Compound & Symmetry & System & Functional & Atomic volume [Å³/atom] & experimental value \\
\hline
cubic double perovskite strontium aluminum niobate & - & - & AM05 & 12 & - \\
BaCu2GeSe4 & I222 & -1.5% biaxial strain in the (001) plane & PBEsol & 24 & - \\
cubic TiCu$_3$ intermetallic & Fm$\bar{3}$m, #225 & - & HSE12s & 13 & - \\
orthorhombic VAl$_3$O$_4$Cl$_4$ & Fmm2, #42 & - & rVV10 & 15 & - \\
zircon lutetium vanadate & - & uniaxial [110] strain of -1% & PET-MAD-S 1.6 (machine-learned potential) & 13 & unstrained LuVO4 (I41/amd): volume 12.80 Å³/atom (298 K, diffraction) \\
BaLaRuO4 & I4mm & - & r2SCAN & 15 & - \\
V3Mo3Ge2Si & P-62m & - & r2SCAN & 14 & - \\
orthorhombic TaRuAl intermetallic & Imma, #74 & - & PBEsol & 15 & - \\